{"formula": "cadmium hexafluorozirconate", "sg": "R-3", "xc": "CHGNet 0.3.0 (machine-learned potential)", "volume [Å³ per atom]": 18.7}
{"formula": "C18H10Cl2N2O4", "sg": "P21/c", "case": "4 GPa", "observed": "C18H10Cl2N2O4 (P21/c) at ambient pressure: volume = 10.73 Å³/atom (300 K, diffraction)", "xc": "rVV10", "volume [Å³ per atom]": 8.8}
{"formula": "Sr2CdO3", "sg": "Immm", "xc": "MACE-MPA-0 (machine-learned potential)", "volume [Å³ per atom]": 16.1}
{"formula": "MnTeO3", "sg": "P21/c", "xc": "MACE-MPA-0 (machine-learned potential)", "remark": "not the ground state; doubtful: it relaxed to a cell whose proportions differ from the given one's by over 8%", "volume [Å³ per atom]": 19.0}
{"formula": "CuAu-ordered Ga2PAs", "case": "(001) in-plane biaxial strain of -2%", "xc": "DFT-LDA", "volume [Å³ per atom]": 20.6}
{"formula": "Ni3Pt4Cu", "sg": "P4/mmm", "xc": "GAM", "volume [Å³ per atom]": 13.7}
{"formula": "Tl4WO5", "sg": "I4", "xc": "GGA-PBEsol", "volume [Å³ per atom]": 17.7}
{"formula": "Al4Sc2InN7", "sg": "R3m", "case": "(0001) in-plane biaxial strain of +1%", "xc": "GGA-PBEsol", "volume [Å³ per atom]": 12.4}
{"formula": "Sr4Bi3SbO14", "sg": "C2/m", "xc": "SevenNet-l3i5 (machine-learned potential)", "volume [Å³ per atom]": 15.4}
{"formula": "Y3ScO6", "sg": "R-3", "case": "+1.5% biaxial strain in the (10-10) plane", "xc": "PET-OMAD-S (machine-learned potential)", "volume [Å³ per atom]": 14.1}
{"formula": "Sn3AuPd5", "sg": "P63/mcm", "case": "2.5 GPa", "xc": "r²SCAN", "volume [Å³ per atom]": 16.9}
{"formula": "Sc4S3", "sg": "R-3m", "xc": "r2SCAN+rVV10", "volume [Å³ per atom]": 19.0}